Calculated properties

PBEsol predicts that a V$_{\mathrm{Ni}}$[0] center in monoclinic Co$_2$NiSi$_6$ (C2/m, monoclinic) (36-atom cell) has a DOS near E$_F$ (about ±0.4 eV) of 0.273 states/eV per atom.
PBE predicts that the (010) surface of VCoCu (Imm2) (14.0 Å film) (remark: doubtful: it includes the strain energy of another functional's geometry) has a surface formation energy of 3.00 J/m2.
r2SCAN predicts that the (100) surface of SnSiO4 (P-421m) (11.3 Å film) has an ionization energy of 7.72 eV.
SevenNet-0 (machine-learned potential) gives a V$_{\mathrm{Si}}$[0] center (next to 4 Ni, 2 Pt and 2 Si) in orthorhombic PtNiSi$_2$ (Pmc2$_1$, orthorhombic) (32-atom cell, from the pure elements) a formation energy E$_f$ of 1.05 eV.
PBE gives tetragonal Ba$_2$ZrPbO$_6$ (P4/mmm, tetragonal) an electron effective mass m* of 0.18 m_e.
PBE predicts that a V$_{\mathrm{Lu}}$[0] center in rhombohedral RbLuOS (R3m, rhombohedral) (28-atom cell) has a net spin magnetic moment per cell of 1 μB and a largest single-site spin moment (m$_{max}$) of 0.253 μB.
r2SCAN predicts that a Pt$_{\mathrm{Cu}}$ center in Heusler LaCu$_2$In (1 in 16) has a substitution energy E$_{sub}$ of -1.01 eV.
SCAN gives hexagonal Nb$_5$VN$_6$ (P-6, hexagonal) an enthalpy of formation of -1.31 eV per atom.
PBE+D3(BJ) gives trigonal MoReS$_3$Se (P3m1, trigonal) (remark: doubtful: the cell's symmetry or starting geometry may have kept it from a lower structure) a cell length a of 3.138 angstrom and a c-axis lattice parameter of 12.35 angstrom.
WC gives the trigonal InBP$_2$ (11-20) surface (P3m1, trigonal) (3.7 Å film) an ionization energy of 5.33 eV.
LAK gives the (110) surface of AlN (Fm-3m) (15.7 Å film) (remark: doubtful: it includes the strain energy of another functional's geometry) a surface formation energy of 3.43 J/m2.
PBEsol predicts that an As$_{\mathrm{Si}}$ center (site 5 of 7) in monoclinic Ge$_3$Si$_7$ (Cm, monoclinic) (1 in 21) has a substitution energy E$_{sub}$ of 0.53 eV.
r2SCAN predicts that tetragonal In$_5$PAs$_4$ (I-4m2, tetragonal) has an enthalpy of formation of -0.38 eV per atom.
PBE predicts that tetragonal Hf$_2$GeSiO$_8$ (I-4, tetragonal) has an elastic constant C$_{44}$ of 72.08 GPa, a VRH Poisson's ratio of 0.315, a polycrystalline longitudinal sound velocity of 6.612 km s⁻¹, a polycrystalline shear wave velocity of 3.439 km s⁻¹ and a Debye temperature from elastic constants of 526.4 K.
r2SCAN predicts that an As$_{\mathrm{Te}}$ center (6-fold site) in trigonal Sn$_2$GeSeTe$_2$ (P3m1, trigonal) (1 in 8) has a substitution energy E$_{sub}$ of 0.50 eV.
r²SCAN+D3(BJ)-ATM predicts that Cl substituting for Te (site 2 of 2) in Cd2Zn3S3Te2 (R3m) (1 in 8) has a theoretical width of the largest electronic gap close to E$_F$ of 0.793 eV and a theoretical gap between the highest occupied and lowest unoccupied levels of 0.000 eV.
LDA predicts that an isolated sheet of δ-CdI$_2$O$_6$ (1 layer) has an ionization energy of 6.51 eV.
PBE gives a Te$_{\mathrm{P}}$ center in tetragonal Al$_2$PAs (P-4m2, tetragonal) (1 in 8) (remark: doubtful) a substitution energy E$_{sub}$ of 1.48 eV.
PBEsol predicts that an In$_{\mathrm{Si}}$ center in orthorhombic Na$_2$CdSiO$_4$ (C222$_1$, orthorhombic) (1 in 4) has a substitution energy E$_{sub}$ of 7.53 eV.
PBEsol predicts that the C54-TiSi$_2$ (010) surface (6.2 Å film) has a work function φ of 4.74 eV. Measurements on TiSi2 (Fddd) find a work function of 4.1 eV.
PBE+D3(BJ) gives a V$_{\mathrm{Mo}}$[0] center (next to 3 S and 3 Se) in orthorhombic Mo$_2$S$_3$Se (Pmn2$_1$, orthorhombic) (24-atom cell) an average nearest-neighbor outward relaxation at the defect site of -0.058 angstrom and a displacement d$_{max}$ of the most displaced host atom of 0.436 angstrom.
HSEsol gives C substituting for N in NaH2N (Fddd) (1 in 8) a theoretical width of the largest electronic gap close to E$_F$ of 2.964 eV, a theoretical gap between the highest occupied and lowest unoccupied levels of 2.964 eV, a net spin magnetic moment per cell of 1 μB and a largest single-site spin moment (m$_{max}$) of 0.403 μB.
PBE gives a Zn$_{\mathrm{Ag}}$ center in face-centered cubic Ag (1 in 27) a cell length a of 4.139 angstrom, an average bond length at the dopant site (12 nearest neighbors) of 2.903 angstrom and a ΔV$_{atom}$/V$_{atom}$ of -0.753 %.
HSE03 predicts that an isolated sheet of rhombohedral GeSb$_2$Se$_2$Te$_2$ (R3m, rhombohedral) (2 layers) (remark: doubtful: the step to a band edge, which was taken from another method's bands, may not hold here) has a theoretical VBM–CBM gap of 0.21 eV.
r2SCAN predicts that a V$_{\mathrm{Ni}}$[0] center in L12-ordered Pt$_3$Ni (32-atom cell) (remark: doubtful) has a net spin magnetic moment per cell of 1.904 μB.
PET-MAD-S 1.6 (machine-learned potential) predicts that monoclinic Bi$_2$Sb$_2$STe$_5$ (Cm, monoclinic) (remark: without LO-TO splitting) has a highest optical phonon frequency at Γ of 233 cm^-1.
PBEsol+U gives a v$_{\mathrm{V}}$[0] center in wakefieldite (YVO$_4$) (36-atom cell) a net spin magnetic moment per cell of 1 μB and a largest single-site spin moment (m$_{max}$) of 0.377 μB.
HSE06 gives trirutile-type Li$_2$TiF$_6$ a theoretical width of the largest electronic gap close to E$_F$ of 6.787 eV and a theoretical gap between the highest occupied and lowest unoccupied levels of 6.787 eV.
PBE+D3(BJ) gives an isolated sheet of monoclinic BiSb$_3$Se$_4$Te$_2$ (Pm, monoclinic) (2 layers) an EA of 4.71 eV.
EAM (force field) predicts that rhombohedral CoAl$_3$ (R-3m, rhombohedral) has a volume per atom of 14.1 A^3/atom.
HSE06 gives the (112̄0) face of C2 Ga1 V1 (P6₃mc) (8.3 Å thick) a theoretical VBM–CBM gap of 1.07 eV.
PBEsol gives the trigonal MgZn$_3$O$_4$ (11-20) surface (P3m1, trigonal) (4.9 Å film) a theoretical lowest direct band-gap energy E$_{dir}$ of 1.914 eV. In experiments on MgZn3O4 (alloy, P63mc), the band gap is 3.83 eV (film, optical absorption).